Cs$_{3}$MnO$_{3}$ [P-1, triclinic]
functional: r²SCAN
transport spin polarization for the optimal current direction: 0.0 %
largest altermagnetic splitting between spin-up and spin-down bands: 0.00 eV
mean altermagnetic spin-splitting energy ⟨ΔE⟩: 0.000 eV

Cs3Mo2Cl9 [R3m]
functional: GGA-PBE
volume: 31.7 Å³ per atom
experiment: Cs3Mo2Cl9 (P63/mmc): volume = 29.07 Å³/atom (diffraction)

MgNi2Cl6 [C2/m]
functional: r2SCAN+U
volume: 21.9 Å³ per atom

LiAgCrF$_{6}$ [C2, monoclinic]
functional: r2SCAN+U
ΔE$_{f}$: -2.52 eV per atom

ilmenite-type MnSnO3 [R-3]
functional: GGA-PBE
theoretical electronic band gap: 0.09 eV

dithorium oxide phosphate (Th$_{2}$O(PO$_{4}$)$_{2}$) [Cmce, orthorhombic]
functional: r2SCAN+rVV10
shear modulus: 36 GPa
tensile modulus: 99 GPa

Zr3Ru3P2S [P-62m]
functional: GGA-PBE
net spin moment: 0.00 μB/atom

TmPt$_{3}$ [Pm-3m, cubic]
functional: r²SCAN
remark: 4f moments left out
net spin moment: 0.00 μB/atom